Calculated properties

With DFT (r2SCAN), we obtain for ordered Sn0.4Ge0.6S0.4Se0.6 [No. 160] (under uniaxial strain of -2.25% in the [0001] direction) a lattice constant a of 3.971 Å, a lattice constant c of 53.27 Å, a density of 5.180 g/cm³, a mean distance to the nearest neighbour of 2.670 Å, a shortest distance from Sn to its first shell of neighbours of 2.692 Å and a longest distance from Sn to its first shell of neighbours of 3.324 Å.

With DFT (r2SCAN), we obtain for Nb5Zr [No. 65] (at a pressure of 7.5 GPa) a lattice constant a of 4.714 Å, a lattice constant b of 13.86 Å, a lattice constant c of 3.296 Å, a density of 8.573 g/cm³, a mean distance to the nearest neighbour of 2.784 Å and a mean distance from the Zr site to its 8 nearest neighbours of 2.907 Å.

Calculations on PbMn3 [No. 194] with DFT (r2SCAN) yield a lattice constant a of 5.999 Å, a lattice constant c of 4.669 Å, a density of 8.492 g/cm³ and a mean distance to the nearest neighbour of 2.861 Å.

Calculations on Al3BP3As [Pmm2] (-0.75% biaxial strain in the (001) plane) with DFT (r2SCAN) yield a lattice constant a of 3.683 Å, a lattice constant b of 7.465 Å, a lattice constant c of 5.373 Å, a density of 2.918 g/cm³, a mean distance to the nearest neighbour of 2.206 Å and a shortest distance from As to its first shell of neighbours of 2.390 Å.

Calculations on ordered Mg0.25Cd0.75Te [No. 25] with hybrid DFT (HSE06) yield a lattice constant a of 4.628 Å, a lattice constant b of 9.248 Å, a lattice constant c of 6.530 Å, a density of 5.181 g/cm³, a mean distance to the nearest neighbour of 2.820 Å and a shortest distance from Te to its first shell of neighbours of 2.801 Å.

Calculations on AlBN2 [No. 156] (+0.5% (0001) biaxial strain) with DFT (r2SCAN) yield a lattice constant a of 2.872 Å, a lattice constant c of 4.640 Å, a density of 3.297 g/cm³, a mean distance to the nearest neighbour of 1.645 Å, a shortest distance from Al to its first shell of neighbours of 1.801 Å and a longest distance from Al to its first shell of neighbours of 1.883 Å.

With r2SCAN+rVV10, we obtain for Zn2Pb3Se5 [No. 160] (-1% (0001) biaxial strain) a lattice constant a of 4.103 Å, a lattice constant c of 55.21 Å, a density of 7.099 g/cm³, a mean distance to the nearest neighbour of 2.621 Å, a shortest distance from Pb to its first shell of neighbours of 2.845 Å and a longest distance from Pb to its first shell of neighbours of 2.871 Å.

With DFT (r2SCAN), we obtain for ordered Mg0.5Zn0.5O [No. 65] (at a pressure of 1.5 GPa) a lattice constant a of 7.727 Å, a lattice constant b of 7.737 Å, a lattice constant c of 3.266 Å, a density of 4.140 g/cm³, a mean distance to the nearest neighbour of 1.939 Å and a shortest distance from Zn to its first shell of neighbours of 1.949 Å.

Calculations on Al3Fe2 [No. 164] with DFT (r2SCAN) yield a lattice constant a of 4.132 Å, a lattice constant c of 4.947 Å, a density of 4.372 g/cm³ and a mean distance to the nearest neighbour of 2.410 Å.

With DFT (r2SCAN), we obtain for TaPt [P4/mmm] a lattice constant a of 2.806 Å, a lattice constant c of 4.107 Å, a density of 19.31 g/cm³ and a mean distance to the nearest neighbour of 2.806 Å.

Calculations on Ta4NiCo [I422] (+1.5% uniaxial strain along [001]) with DFT (r2SCAN) yield a lattice constant a of 6.111 Å, a lattice constant c of 4.976 Å, a density of 15.04 g/cm³, a mean distance to the nearest neighbour of 2.570 Å, a shortest distance from Co to its first shell of neighbours of 2.488 Å and a longest distance from Co to its first shell of neighbours of 2.610 Å.

With DFT (r2SCAN), we obtain for MnNi3Ga2 [P-3m1] (+1.5% biaxial strain in the (0001) plane) a lattice constant a of 4.130 Å, a lattice constant c of 4.987 Å, a density of 8.351 g/cm³, a mean distance to the nearest neighbour of 2.467 Å, a shortest distance from Ni to its first shell of neighbours of 2.454 Å and a longest distance from Ni to its first shell of neighbours of 3.065 Å.

Calculations on Cd2MgBeTe4 [No. 111] with DFT (r2SCAN) yield a lattice constant a of 6.323 Å, a lattice constant c of 6.273 Å, a density of 5.089 g/cm³, a mean distance to the nearest neighbour of 2.617 Å and a mean distance from Te to its 4 nearest neighbours of 2.737 Å.

With DFT (r2SCAN), we obtain for NaLi2BiBr6 [R-3] (+0.75% biaxial strain in the (0001) plane) a lattice constant a of 7.033 Å, a lattice constant c of 20.67 Å, a density of 4.080 g/cm³, a mean distance to the nearest neighbour of 2.748 Å, a shortest distance from Na to its first shell of neighbours of 2.969 Å and a longest distance from Na to its first shell of neighbours of 2.969 Å.

Calculations on Sr3GeO5 [P-43m] (at 5 GPa) with hybrid DFT (HSE06) yield a lattice constant a of 5.220 Å, a density of 4.849 g/cm³, a mean distance to the nearest neighbour of 2.083 Å, a shortest distance from O to its first shell of neighbours of 1.737 Å, a longest distance from O to its first shell of neighbours of 2.784 Å and a change in volume of -4.908 %.

Calculations on aluminium tetraoxycarbide [No. 36] (under uniaxial strain of +1.5% in the [001] direction) with hybrid DFT (HSE06) yield a lattice constant a of 5.715 Å, a lattice constant b of 8.505 Å, a lattice constant c of 9.233 Å, a density of 2.722 g/cm³, a mean distance to the nearest neighbour of 1.801 Å and a shortest distance from C to its first shell of neighbours of 1.905 Å. Experiment gives Al4CO4 (Cmc21) a = 5.76, b = 8.537, c = 9.121 Å (diffraction, on the paper's own axes).

With DFT (r2SCAN), we obtain for InAg2Au [No. 139] a lattice constant a of 4.088 Å, a lattice constant c of 8.791 Å, a density of 11.93 g/cm³ and a mean distance to the nearest neighbour of 2.891 Å.

With DFT (r2SCAN), we obtain for La2Co2AlSi [P4mm] a lattice constant a of 4.075 Å, a lattice constant c of 7.476 Å, a density of 6.027 g/cm³ and a mean distance to the nearest neighbour of 2.568 Å.

With DFT (r2SCAN), we obtain for RuMnYGe2 [No. 22] a lattice constant a of 5.691 Å, a lattice constant b of 5.692 Å, a lattice constant c of 10.74 Å, a density of 7.450 g/cm³, a mean distance to the nearest neighbour of 2.592 Å and a mean distance from Ru to its 4 nearest neighbours of 2.461 Å.

With DFT (r2SCAN), we obtain for Au2Ge2BiSb [Pm] (-0.5% uniaxial strain along [001]) a lattice constant a of 5.027 Å, a density of 10.60 g/cm³, a mean distance to the nearest neighbour of 2.694 Å, a shortest distance from Ge to its first shell of neighbours of 2.601 Å and a longest distance from Ge to its first shell of neighbours of 2.659 Å.

With hybrid DFT (HSE06), we obtain for zinc germanium diarsenide [No. 33] a lattice constant a of 6.899 Å, a lattice constant b of 8.025 Å, a lattice constant c of 6.589 Å, a density of 5.242 g/cm³, a mean distance to the nearest neighbour of 2.437 Å and a mean distance from Zn to its 4 nearest neighbours of 2.473 Å. Experimentally, ZnGeAs2 (I-42d) has a density of 5.26 g/cm³ (298 K, pycnometry).

Calculations on YRhTe [F-43m] (-2.4% biaxial strain in the (111) plane) with DFT (r2SCAN) yield a lattice constant a of 6.452 Å, a density of 7.912 g/cm³, a mean distance to the nearest neighbour of 2.770 Å, a shortest distance from Te to its first shell of neighbours of 2.768 Å and a strain normal to the (111) plane of 2.334 %.

With DFT (r2SCAN), we obtain for Lu4Ba3O9 [No. 155] a lattice constant a of 5.999 Å, a lattice constant c of 24.89 Å, a density of 8.063 g/cm³ and a mean distance to the nearest neighbour of 2.269 Å.

With DFT (r2SCAN), we obtain for Ru2CaGe2 [No. 139] a lattice constant a of 4.259 Å, a lattice constant c of 9.951 Å, a density of 7.130 g/cm³ and a mean distance to the nearest neighbour of 2.594 Å.